First-principles data

WMoSe4 (Pmma), sheet, 2 layers / rVV10 / electron affinity: 4.07 eV
WSSe (P-3m1), sheet, 2 layers / LDA / electron affinity: 3.68 eV
ordered Mg₀.₅Cd₀.₂₅Hg₀.₂₅Te (Cm, no. 8) / PET-OMat-S (machine-learned potential) / formation energy: -0.59 eV/atom
NbNiSi (P42/mmc), (101) surface, 13.2 Å film / LDA / work function: 3.78 eV
cubic K2SiF6 (Fm-3m) / PET-OMat-S (machine-learned potential) / volume: 15.6 Å³/atom; vs observed: volume 14.99 Å³/atom (diffraction)
LaTi₃Si₄ (Pm, no. 6), neutral Si vacancy (V(Si)) (site 2 of 4), 32 atoms/cell / PBEsol / density of states within about 0.4 eV of the Fermi level: 0.642 states/eV per atom
TlGaSSe (P3m1, no. 156), neutral S vacancy (V(S)) (next to 3 Tl), 32-atom host supercell, chemical potentials taken from the elemental phases / PBE+D3(BJ) / formation energy: 1.23 eV
MgSiO3 (C2/m), (100) surface, 5.2 Å film / PBE / ionization energy: 6.33 eV
(001) Te surface (Pm-3m, no. 221), 16.0 Å thick / r2SCAN / surface energy: 0.19 J/m2
rock-salt TiN (Fm-3m), neutral Ti vacancy, 32-atom cell, N-rich / r2SCAN (remark: doubtful: it includes the strain energy of another functional's geometry) / formation energy: -0.49 eV
(0001) Na3As-type Na₃P surface, 13.3 Å thick / PBE+D3(BJ) (remark: doubtful: it includes the strain energy of another functional's geometry) / surface energy: 0.52 J/m2
SnPtS₄ (P2/m, no. 10), two-dimensional structure, layer number N = 1 / rev-vdW-DF2 / formation energy: -0.43 eV/atom